{"formula": "MoP", "sg": "I41md", "xc": "BEEF-vdW", "remark": "without LO-TO splitting", "highest Γ-point phonon frequency [cm-1]": 426, "expt.": "MoP (P-6m2): highest zone-centre phonon = 409 cm⁻¹ (single crystal, Raman at room temperature)"}
{"formula": "In4As3Bi", "sg": "P-43m", "xc": "PET-OMAD-S (machine-learned potential)", "remark": "without LO-TO splitting", "highest Γ-point phonon frequency [cm-1]": 199}
{"formula": "ordered Ge0.375Si0.625", "sg": "R3m", "case": "+1.6% uniaxial strain along [0001]", "xc": "HSE12s", "remark": "without LO-TO splitting", "highest Γ-point phonon frequency [cm-1]": 505}
{"formula": "GaNbO4", "sg": "I-4", "xc": "DFT (r2SCAN)", "remark": "without LO-TO splitting", "highest Γ-point phonon frequency [cm-1]": 1031}
{"formula": "K2NiF4-type Rb2MgF4", "sg": "I4/mmm", "xc": "vdW-DF3-opt2", "remark": "without LO-TO splitting", "highest Γ-point phonon frequency [cm-1]": 420}
{"formula": "CaAl2TiO6", "sg": "R-3", "xc": "rigid-ion Morse (force field)", "remark": "without LO-TO splitting", "highest Γ-point phonon frequency [cm-1]": 805}
{"formula": "Ca3MgPSbI2", "sg": "Pm", "xc": "DFT (PBEsol)", "remark": "without LO-TO splitting", "highest Γ-point phonon frequency [cm-1]": 283}
{"formula": "Ga4AlSbAs4", "sg": "R3m", "xc": "DFT (r2SCAN)", "remark": "without LO-TO splitting", "highest Γ-point phonon frequency [cm-1]": 344}
{"formula": "Au3NbTe4", "sg": "P-43m", "case": "-2% biaxial strain in the (110) plane", "xc": "DFT (r2SCAN)", "remark": "without LO-TO splitting", "highest Γ-point phonon frequency [cm-1]": 228}
{"formula": "BaMg2N2", "sg": "P-3m1", "case": "at 12 GPa", "xc": "DFT (PBEsol)", "remark": "without LO-TO splitting", "highest Γ-point phonon frequency [cm-1]": 527}
{"formula": "ordered Cd0.5Hg0.5S", "sg": "P-4m2", "case": "at 4 GPa", "xc": "DFT (r2SCAN)", "remark": "without LO-TO splitting", "highest Γ-point phonon frequency [cm-1]": 303}
{"formula": "Sc2Mn2Ni3Ru", "sg": "Fmmm", "xc": "SevenNet-l3i5 (machine-learned potential)", "remark": "without LO-TO splitting", "highest Γ-point phonon frequency [cm-1]": 304}
{"formula": "GaBP2", "sg": "P3m1", "case": "-3% biaxial strain in the (0001) plane", "xc": "PET-OMAD-S+D3(BJ) (machine-learned potential)", "remark": "without LO-TO splitting", "highest Γ-point phonon frequency [cm-1]": 742}
{"formula": "LaPt4Al3", "sg": "R-3m", "case": "+1.5% biaxial strain in the (11-20) plane", "xc": "DFT (PBEsol)", "remark": "without LO-TO splitting", "highest Γ-point phonon frequency [cm-1]": 341}
{"formula": "ordered In0.25Al0.75As", "sg": "P3m1", "xc": "PET-OMAD-S (machine-learned potential)", "remark": "without LO-TO splitting", "highest Γ-point phonon frequency [cm-1]": 363}
{"formula": "NaH2N", "sg": "P-421m", "xc": "PET-OMat-S+D3(BJ) (machine-learned potential)", "remark": "without LO-TO splitting", "highest Γ-point phonon frequency [cm-1]": 3303, "expt.": "NaH2N (Fddd): highest zone-centre phonon = 3261 cm⁻¹ (powder, 295 K, Raman spectroscopy)"}
{"formula": "HfZr5N6", "sg": "P-6m2", "xc": "DFT (PBEsol)", "remark": "without LO-TO splitting", "highest Γ-point phonon frequency [cm-1]": 647}
{"formula": "Ni2Al", "sg": "Cmc21", "xc": "HISS", "remark": "without LO-TO splitting", "highest Γ-point phonon frequency [cm-1]": 357}
{"formula": "RbCrSe2", "sg": "R3m", "xc": "PET-OMat-S (machine-learned potential)", "remark": "without LO-TO splitting", "highest Γ-point phonon frequency [cm-1]": 248}
{"formula": "Pd2AgAl", "sg": "P4/mmm", "xc": "DFT (r2SCAN)", "remark": "without LO-TO splitting", "highest Γ-point phonon frequency [cm-1]": 328}
{"formula": "ZrNi2Si2", "sg": "I4/mmm", "case": "-2.25% biaxial strain in the (110) plane", "xc": "DFT (PBEsol)", "remark": "without LO-TO splitting", "highest Γ-point phonon frequency [cm-1]": 527}
{"formula": "Pt2Au3", "sg": "R-3m", "xc": "MACE-MPA-0 (machine-learned potential)", "remark": "without LO-TO splitting", "highest Γ-point phonon frequency [cm-1]": 141}
{"formula": "Ir2Si", "sg": "I4/mmm", "case": "on the lattice of Pt2Si", "xc": "DFT-LDA", "remark": "without LO-TO splitting", "highest Γ-point phonon frequency [cm-1]": 368}
{"formula": "Nb2Mo3", "sg": "R-3m", "case": "at 4 GPa", "xc": "DFT (PBEsol)", "remark": "without LO-TO splitting", "highest Γ-point phonon frequency [cm-1]": 255}